Simulation summary

* In2Ga2PAs3 in P3m1, +3.6% uniaxial strain along [0001]: DFT (LDA) lowest optical phonon frequency at Γ (imaginary shown as negative) 39.75 1/cm
* ScMo5 in C2/m: MACE-MPA-0 (machine-learned potential) G_VRH 90.88 GPa, Young's modulus (Voigt–Reuss–Hill average) 243.6 GPa, Poisson's ratio (Voigt–Reuss–Hill average) 0.340, vL (polycrystal) 6.502 km/s, transverse wave speed cT in a polycrystalline solid 3.201 km/s, Debye characteristic temperature from elastic data 421.4 K
* In2AlNSb2 in P3m1: rSCAN enthalpy of formation -0.04 eV/atom
* CrB-type CaSi in Cmcm, -3% [100] uniaxial strain, lateral dimensions fixed: DFT-PBEsol electron-phonon resistivity at 300 K 27.2 micro-ohm cm [measured: unstrained CaSi (Cmcm): resistivity 282 μΩ cm (polycrystal, 273 K)]